{"formula": "bcc Sr", "case": "(311) surface plane, 9.4 Å slab", "xc": "PBEsol", "electron work function [eV]": 2.51, "measured": "Sr (Fm-3m): work function = 2.7 eV (approximate value, photoelectric)"}
{"formula": "C15 Mn2Zr", "sg": "No. 227", "case": "neutral manganese-on-zirconium antisite defect, in the zirconium-rich limit, using a cell of 24 atoms", "xc": "PBEsol", "ΔEf [eV]": 1.59}
{"formula": "intermetallic CrW", "sg": "No. 221", "xc": "vdW-DF-cx", "remark": "doubtful", "calculated VBM–CBM gap [eV]": 0.00}
{"formula": "wurtzite HgTe", "sg": "P63mc", "case": "(11-20) surface, 6.9 Å film", "xc": "PBEsol", "calculated VBM–CBM gap [eV]": 1.18, "measured": "bulk HgTe (zincblende, F-43m): band gap = 0.0 eV (298 K, zero-gap, direct)"}
{"formula": "GaP (gallium phosphide)", "xc": "RPBE", "volume [A^3/atom]": 21.8, "measured": "volume = 20.24 Å³/atom (diffraction)"}
{"formula": "ZnCdSeS", "sg": "No. 160", "xc": "HSE06", "calculated VBM–CBM gap [eV]": 1.72, "measured": "Cd0.5Zn0.5S0.5Se0.5 (wurtzite, P63mc): band gap = 2.43 eV (film, 300 K, optical transmission)"}
{"formula": "intermetallic CoNi", "sg": "No. 166", "xc": "SevenNet-0 (machine-learned potential)", "volume [A^3/atom]": 10.8}
{"formula": "orthorhombic ZnSiN2", "sg": "No. 33", "case": "boron substitutional on silicon, on 1 of 8 sublattice sites", "xc": "PBE", "total magnetization of the cell [μ_B]": 0.999, "maximum local spin moment [μ_B]": 0.108}
{"formula": "PdSi (palladium silicide)", "sg": "No. 129", "case": "(001) surface plane, 15.1 Å slab", "xc": "r2SCAN", "remark": "doubtful", "density of states N(E) averaged over approximately EF ± 0.2 eV [states/eV per atom]": 0.203}
{"formula": "Al4InP3As2", "sg": "No. 160", "case": "neutral aluminum-on-phosphorus antisite defect (next to 3 Al and 1 In), 40-atom host supercell", "xc": "r2SCAN", "remark": "doubtful", "total magnetization of the cell [μ_B]": 0.222, "maximum local spin moment [μ_B]": 0.030}
{"formula": "InSb (indium antimonide)", "xc": "PBE", "bulk modulus B [GPa]": 37, "measured": "bulk modulus = 46.6 GPa (300 K, from measured elastic constants)"}
{"formula": "Al5P4As", "sg": "No. 160", "case": "(11-20) surface plane, 7.8 Å slab", "xc": "LDA", "remark": "doubtful: it includes the strain energy of another functional's geometry", "surface energy σ [J/m²]": 1.04}
{"formula": "Ge2PbC3", "sg": "P3m1", "xc": "optB86b-vdW", "density of states N(E) averaged over approximately EF ± 0.4 eV [states/eV per atom]": 0.209}
{"formula": "AlN (aluminum nitride)", "sg": "No. 216", "case": "zinc substitutional on aluminum, 12.5% Zn doping", "xc": "PBE", "cell parameter a [Å]": 4.430, "mean distance between the dopant and its 4 nearest neighbours [Å]": 2.011, "lattice volume change on a per-atom basis [%]": 1.972}
{"formula": "Cs2Tl2Cl3F3", "sg": "R3m", "case": "neutral Cs vacancy (12-fold site), 30-atom cell, from the pure elements", "xc": "r2SCAN", "remark": "doubtful: it includes the strain energy of another functional's geometry", "ΔEf [eV]": 5.67}
{"formula": "Ge3C", "sg": "No. 156", "xc": "PET-OMat-S (machine-learned potential)", "remark": "without LO-TO splitting", "highest phonon wavenumber at q = 0 (without LO–TO splitting) [cm^-1]": 614}